DFT results

PBEsol run on CaMn2P2 (P-3m1, trigonal) finished: net magnetic moment = 0.67 μB per atom
optB88-vdW run on FePtNi6 (P4/mmm) finished: net magnetic moment = 0.83 μB per atom
PW91 run on vanadium(IV) telluride, isolated sheet finished: net magnetic moment = 0.22 μB per atom
PBE+U run on Rb2Cr2Al2O7 (P-3m1, trigonal) finished: net magnetic moment = 0.00 μB per atom
r²SCAN run on W2NiAl5 (P4/mmm, tetragonal) finished: net magnetic moment = 0.08 μB per atom
PBE+D2 run on Mo3VS4Se4 (P3m1, trigonal), +1% biaxial strain in the (0001) plane finished: net magnetic moment = 0.07 μB per atom
PBE run on Fe3Co2Mn (P-3m1, trigonal), on the lattice of Fe3Co2Pt finished: net magnetic moment = 2.36 μB per atom
LDA run on InFeO3 (P63/mmc, hexagonal), +3.6% shear strain between [0001] and [11-20] finished: net magnetic moment = 0.50 μB per atom
LDA run on ZnFeSe2 (P-4m2, tetragonal) (remark: not the ground state) finished: net magnetic moment = 0.96 μB per atom
LDA run on CuNi2O3 (P-3m1, trigonal) finished: net magnetic moment = 0.42 μB per atom
PBE run on YTiFe2Co2 (Imm2, orthorhombic), on the lattice of YHfFe2Co2 (remark: doubtful) finished: net magnetic moment = 0.81 μB per atom
r²SCAN run on MnGeO4 (Cmmm, orthorhombic), on the lattice of MnSnO4 finished: net magnetic moment = 0.50 μB per atom
PBEsol run on MnFePd3Ni3 (Amm2, orthorhombic), -1.5% biaxial strain in the (001) plane finished: net magnetic moment = 1.19 μB per atom
revPBE run on manganous bromide, isolated sheet (remark: not the ground state) finished: net magnetic moment = 1.67 μB per atom
PBEsol run on β-iron monoboride, +2% biaxial strain in the (001) plane finished: net magnetic moment = 0.59 μB per atom [measured: unstrained FeB (Pnma): saturation moment per atom 0.549 μB (powder, magnetometry)]
optB86b-vdW run on Ti3ReS8 (P-6m2, hexagonal) finished: net magnetic moment = 0.00 μB per atom
PBEsol run on La4MnFe3Si4 (P-4m2, tetragonal), +1.5% biaxial strain in the (110) plane finished: net magnetic moment = 0.13 μB per atom
PBE+U run on Gd2ScNbO7 (Imma, orthorhombic) finished: net magnetic moment = 1.27 μB per atom
WC run on HFeS2 (Pnnm, orthorhombic) finished: net magnetic moment = 0.22 μB per atom
r²SCAN run on chromium(III) tantalate (Cmmm, orthorhombic), -1% biaxial strain in the (001) plane finished: net magnetic moment = 0.50 μB per atom
r2SCAN+rVV10 run on BiVSe4 (Cmmm, orthorhombic) finished: net magnetic moment = 0.11 μB per atom
r²SCAN run on MgFeCr4O8 (Imm2, orthorhombic), +1.5% uniaxial strain along [100] finished: net magnetic moment = 0.29 μB per atom
PBE run on Co2Cu (I4/mmm, tetragonal) finished: net magnetic moment = 1.06 μB per atom
PBE+D3(BJ) run on WReS3Se (P3m1, trigonal) finished: net magnetic moment = 0.04 μB per atom